Calculated properties

| Crystal | Space group | System | Method | Remark | Result | expt. |
|---|---|---|---|---|---|---|
| orthorhombic ordered Ba<sub>0.5</sub>Sr<sub>0.5</sub>IBr | Pmn2<sub>1</sub>, No. 31 | - | DFT-r2SCAN | - | atomic volume 35.9 Å^3/atom | - |
| triclinic Ga<sub>2</sub>AsPS<sub>6</sub>Se<sub>2</sub> | P1, No. 1 | - | r²SCAN+D3(BJ) | - | hole eff. mass (directional harmonic avg.) 0.878 m_0 | - |
| hexagonal Cd<sub>6</sub>SeS<sub>5</sub> | P-62m, No. 189 | - | PET-OMat-S+D3(BJ) (machine-learned potential) | - | atomic volume 20.8 Å^3/atom | - |
| orthorhombic Si<sub>2</sub>Se | Cmcm, No. 63 | at 2 GPa | DFT (LDA) | - | atomic volume 20.9 Å^3/atom | - |
| tetragonal ordered Ba<sub>0.5</sub>Sr<sub>0.5</sub>La<sub>2</sub>MgO<sub>5</sub> | I422, No. 97 | - | DFT-PBEsol | - | incompressibility 112 GPa | - |
| orthorhombic TaTiGe | Fmmm, No. 69 | - | DFT-HSE06 | - | theoretical E<sub>gap</sub> 0.00 eV | - |
| hexagonal calcium oxide | P6<sub>3</sub>/mmc, No. 194 | - | rigid-ion Morse (force field) | - | atomic volume 16.8 Å^3/atom | CaO (Fm-3m): volume = 13.91 Å³/atom (diffraction) |
| YRu2GeSi | I4mm | - | DFT-PBEsol | - | heat of formation -0.81 eV/atom | - |
| Ir2Cu | I4/mmm | - | DFT-r2SCAN | - | phonon contribution to the basal-plane electrical resistivity at 300 K 12.37 μΩ·cm; c-axis electron-phonon resistivity at 300 K 10.71 μΩ·cm; electron-phonon coupling strength λ 0.355; mean free path l<sub>e</sub> of conduction electrons at 300 K 7.483 nm | - |
| rhombohedral ordered SnS<sub>0.25</sub>Te<sub>0.75</sub> | R-3m, No. 166 | +2% uniaxial strain along [11-20] | PET-OMAD-S (machine-learned potential) | without LO-TO splitting | highest optical phonon frequency at Γ 178 cm⁻¹ | - |
| monoclinic SrYO<sub>4</sub> | Cm, No. 8 | - | DFT-HSE06 | doubtful: a missing or small moment may come from starting with too little spin, or none | lowest optical-branch frequency at the BZ center (negative for an imaginary mode) -190.7 cm⁻¹ | - |
| tetragonal SnHg<sub>2</sub>ZnTe<sub>4</sub> | P-4m2, No. 115 | - | PET-OMat-S (machine-learned potential) | without LO-TO splitting | highest optical phonon frequency at Γ 159 cm⁻¹ | - |